1. cubic CsO4Cl (F-43m, No. 216): PBEsol ΔH_f -0.8 eV/atom; vs lab value: CsO4Cl (Pnma): formation enthalpy -443 kJ/mol (at 298 K)
2. Ga2AlB2P5 (R3m), on the lattice of Ga2AlB2As5: r²SCAN+rVV10+SOC calculated minimum direct band gap 0.883 eV
3. IrPtCu (P4/nmm, No. 129): HSE06 ΔH_f -0.1 eV/atom
4. Ti3MoAl2 (P4/mmm, No. 123): PBEsol ΔH_f -0.4 eV/atom
5. Li2Al2SSe3 (C2, No. 5): PET-OMAD-S (machine-learned potential) (remark: without LO-TO splitting) top zone-centre optical mode 406 cm-1
6. B19 TiPd: HSE06 electronic density of states near the Fermi level (within about 0.2 eV) 0.782 states/eV per atom, avg. Fermi velocity v_F 3.858 10⁵ m/s
7. ThSeF2 (Pmmn, No. 59): revM06 calculated minimum direct band gap 5.096 eV
8. Na2LaScSeS3 (Pm), +2% biaxial strain in the (010) plane: r²SCAN largest Se–ligand distance in the first coordination shell 3.052 angstrom, perpendicular strain ε_⊥ along the (010) normal -1.003 %
9. D03 Mg3La: r²SCAN cell volume per atom 26 Å3/atom; vs lab value: volume 26.16 Å³/atom (diffraction)
10. PtS (P42/mmc), -1.6% biaxial strain in the (110) plane: optB86b-vdW lowest zone-center optical phonon frequency (negative if imaginary) 103.1 cm-1
11. HfRhPtPd (Pmmm, No. 47): r²SCAN bulk resistivity at room temperature 20 micro-ohm cm
12. La2CdO2 (I4/mmm, No. 139), at the lattice parameters of La2ZnO2: r²SCAN (remark: without LO-TO splitting) top zone-centre optical mode 402 cm-1
13. Ta3TiC2 (P-3m1, No. 164): GAM electronic density of states near the Fermi level (within about 0.4 eV) 0.583 states/eV per atom, energy relative to the composition-weighted average of Ti2C and Ta2C in their P-3m1 forms 9.519 meV/atom
14. rock-salt GaN (Fm-3m), -1% biaxial strain in the (111) plane: r²SCAN lowest zone-center optical phonon frequency (negative if imaginary) 273.1 cm-1
15. KLu2F7 (Cmmm): SevenNet-0 (machine-learned potential) B_0 66 GPa
16. Mg3Zn4S5Se2 (R3m, No. 160): HSE06 calculated band-gap energy 3.0 eV
17. Si7C (Pmm2, No. 25), uniaxially strained by -2.4% along [010]: GFN1-xTB (tight binding) cell volume per atom 19 Å3/atom
18. CsICl2 (R-3m, No. 166): HSE06 energy relative to the composition-weighted average of CsCl3 and CsI3 in their R-3m forms -185.3 meV/atom
19. HfNbSi2C4 (P3m1): MACE-MPA-0 (machine-learned potential) lowest zone-center optical phonon frequency (negative if imaginary) 43.63 cm-1
20. Cs4Li4PoTe3 (I4mm, No. 107): vdW-DF-C09 cell volume per atom 34 Å3/atom
21. Cs2PdC2 (P-3m1, No. 164): HSE06 cell volume per atom 30 Å3/atom; vs lab value: volume 29.02 Å³/atom (diffraction)
22. NbMoVCrC2 (P4mm, No. 99): HSEsol lowest zone-center optical phonon frequency (negative if imaginary) 171.6 cm-1
23. In4GaSb5 (R3m, No. 160): TM (remark: doubtful: the cell isn't fully relaxed) cell volume per atom 33 Å3/atom
24. LaAgSeTe (R-3m, No. 166): r²SCANh cell volume per atom 30 Å3/atom
25. Cd3ZnS2Te2 (P3m1): Stillinger-Weber (force field) lowest zone-center optical phonon frequency (negative if imaginary) 44.00 cm-1
26. GaAlP2 (C2/m, No. 12), at a pressure of 2 GPa: r²SCAN-L cell volume per atom 20 Å3/atom
27. Mn2InGa2 (Cmmm): PBEsol+SOC (remark: not the ground state) electronic density of states near the Fermi level (within about 0.2 eV) 0.679 states/eV per atom, largest local magnetic moment (spin contribution) 2.834 μ_B, largest single-atom μ_orb (magnitude) 0.034 μ_B
28. CSi2Ge3 (Imm2, No. 44): HSE06 ΔH_f 0.3 eV/atom
29. EuOH (R-3m): PBEsol+SOC net magnetic moment μ 2.0 μ_B/atom
30. MgCd3 (Pm-3m, No. 221): MN12-SX calculated band-gap energy 0.0 eV; vs lab value: MgCd3 (DO_19, P63/mmc): band gap 0 eV (a metal, no gap)
31. Ir2ZnSi (P4/mmm): PBEsol basal-plane resistivity scaling figure of merit (ρ_0λ) 14.01 10⁻¹⁶ Ω m², Poisson's ratio (Voigt–Reuss–Hill average) 0.328, longitudinal acoustic velocity (polycrystalline average) 4.918 km s⁻¹, polycrystalline transverse sound velocity 2.489 km s⁻¹, θ_D^el 351.1 K
32. double perovskite Ca3WO6: DD-r²SCANH calculated minimum direct band gap 5.905 eV